Q: What does GW (G0W0@PBEsol) give for hexagonal BN (ε = -3% along [11-20], all other strain components zero)?
A: The theoretical band gap is 5.2 eV.
Experimentally, unstrained BN (hexagonal, P63/mmc) has a band gap of 6.0 eV.

Q: What does PBE+D3(BJ) give for H4ScNF4 [I4/mcm] (at 6 gigapascals)?
A: The theoretical band gap is 6.2 eV.

Task: estimate the GGA-PBEsol result for A15 PtNb3 [Pm-3n] (uniaxial strain ε = +1% along [110]).
Answer: theoretical band gap 0.0 eV
As measured, unstrained PtNb3 (A15, Pm-3n) has a band gap of 0 eV (a metal, no gap).

Q: What does RPBE give for ordered Cr2Ga0.5Al0.5C [P-6m2]?
A: The theoretical band gap is 0.0 eV.

Task: estimate the GGA-PBEsol result for Sr [C2/m].
Answer: theoretical band gap 0.0 eV
As measured, Sr (fcc, Fm-3m) has a band gap of 0 eV (a metal, no gap).

Task: estimate the rSCAN result for Cu6NbTi [Pmm2].
Answer: theoretical band gap 0.0 eV

Q: What does WC give for TaZnLi2O4 [P-6m2]?
A: The theoretical band gap is 0.0 eV.

Task: estimate the GW (G0W0@PBE) result for Cs2IBr [Fm-3m].
Answer: theoretical band gap 6.2 eV

Q: What does vdW-DF-cx give for ordered Ta0.5Nb1.5CN [I4/mmm] (under biaxial strain of -0.5% in the (001) plane)?
A: The theoretical band gap is 0.0 eV.

Q: What does r²SCAN give for GaSe [I4/mcm] (uniaxial strain ε = +2.4% along [110])?
A: The theoretical band gap is 0.3 eV.
In the lab, unstrained GaSe (P-6m2) shows a band gap of 1.94 eV (band-edge photoluminescence peak).

Q: What does RPBE give for TiV2NbO8 [Immm]?
A: The theoretical band gap is 0.0 eV.

Q: What does GGA-PBEsol give for Pb2SSe [C2/m] (remark: doubtful: the gap is so narrow that the bands may be crossed or inverted)?
A: The theoretical band gap is 0.1 eV.
When PbS0.5Se0.5 (alloy, Fm-3m) is measured, the band gap is 0.33 eV (300 K).

Task: estimate the r²SCAN+rVV10 result for GaIn5P6 [P-4m2].
Answer: theoretical band gap 1.2 eV

Q: What does LAK give for cubic WLiO3 [Pm-3m]?
A: The theoretical band gap is 0.0 eV.

Q: What does r²SCAN give for NbLuO4 [P2_1]?
A: The theoretical band gap is 3.1 eV.

Q: What does PBE0@PBE give for ordered GeS0.75Se1.25 [C2] (under biaxial strain of -2% in the (001) plane)?
A: The theoretical band gap is 3.4 eV.